Simulation summary

Formula & Space group & System & Functional & Remark & Highest-frequency Γ mode without LO–TO splitting [cm⁻¹] & observed \\
\hline
Ruddlesden-Popper Sr2TiO4 & I4/mmm & +0.75% shear strain between [001] and [110] & r²SCAN & without LO-TO splitting & 563 & unstrained Sr2TiO4 (I4/mmm): highest zone-centre phonon 578 cm⁻¹ (powder, Raman) \\
Al4Sb3As & R-3m & - & GGA-PBEsol & without LO-TO splitting & 278 & - \\
RbKLi2Se2 & P4mm & - & PBEsol+D3(BJ)-ATM & without LO-TO splitting & 382 & - \\
InAl4As2Sb3 & Cm & uniaxial [010] strain of +2% & GGA-PBEsol & without LO-TO splitting & 336 & - \\
PbSnSe2 & P4/mmm & - & GGA-PBEsol & without LO-TO splitting & 103 & - \\
Mo2AsP & Pmn21 & - & PET-MAD-S 1.6 (machine-learned potential) & without LO-TO splitting & 385 & - \\
TeSe2 & C2 & uniaxial ε_[010] = +1.6%, ε_⊥ = 0 & optPBE-vdW & doubtful: it relaxed to a cell whose proportions differ from the given one's by over 8%; without LO-TO splitting & 173 & - \\
Ca2InSbO6 & C2/m & under biaxial strain of +0.8% in the (100) plane & GGA-PBEsol & without LO-TO splitting & 701 & - \\
Ti2ZrS5Se & P3m1 & - & rVV10 & without LO-TO splitting & 354 & - \\
CH2N4 & P1 & - & rVV10 & without LO-TO splitting & 3210 & - \\
RbCs2P & Fm-3m & - & MACE-MPA-0+D3(BJ) (machine-learned potential) & without LO-TO splitting & 126 & - \\
NaAgS & P4/nmm & - & MACE-MPA-0 (machine-learned potential) & without LO-TO splitting & 242 & - \\
CsKRb2Te2 & P-3m1 & - & PET-OMAD-S (machine-learned potential) & without LO-TO splitting & 109 & - \\
KRhSe2 & R3m & +3% biaxial strain in the (0001) plane, other dimensions held & rev-vdW-DF2 & without LO-TO splitting & 215 & - \\
ScNbMoGa & P4mm & -0.5% biaxial strain in the (110) plane & GGA-PBEsol & without LO-TO splitting & 273 & - \\
MgHg2ZnTe4 & Pmm2 & - & GGA-PBEsol & without LO-TO splitting & 248 & - \\
HfScCu & P4/mmm & - & PET-OMat-S (machine-learned potential) & without LO-TO splitting & 194 & - \\
VWAl & Cmcm & - & HSE & without LO-TO splitting & 408 & - \\
Ti2VNi & P4/mmm & - & GGA-PBEsol & without LO-TO splitting & 288 & - \\
AlB2-type CrB2 & P6/mmm & - & HISS & without LO-TO splitting & 944 & - \\
Ga2AlP3 & I-4m2 & +1.5% biaxial strain in the (001) plane & GGA-PBEsol & without LO-TO splitting & 433 & - \\
Ti2Co & I4/mmm & - & HSE & without LO-TO splitting & 336 & - \\
TiFe2Sn & Fm-3m & cell parameters taken from TiRu2Sn & GGA-PBEsol & doubtful; without LO-TO splitting & 198 & - \\
Lu2TeH4 & R-3m & - & MACE-MPA-0 (machine-learned potential) & without LO-TO splitting & 1219 & - \\
Hf3ZrCN3 & Pm-3m & - & SOGGA & without LO-TO splitting & 584 & - \\
YPdAlSi2 & I-4m2 & - & SevenNet-0 (machine-learned potential) & without LO-TO splitting & 436 & - \\
Sn2GePb5 & Cmm2 & under biaxial strain of +3% in the (001) plane & r²SCAN & without LO-TO splitting & 179 & - \\
PtIrGe2 & Pmc21 & - & SevenNet-l3i5 (machine-learned potential) & without LO-TO splitting & 223 & - \\
CuGaSi2O6 & R32 & - & HSE & without LO-TO splitting & 885 & - \\
In4Al3P2Sb5 & R3m & cell parameters taken from In4Al3As2Sb5 & r²SCAN & without LO-TO splitting & 406 & - \\
Nb2VCu & Ama2 & - & SevenNet-0 (machine-learned potential) & without LO-TO splitting & 226 & - \\
Ba2Sr3Pd & Immm & - & r²SCAN & without LO-TO splitting & 136 & - \\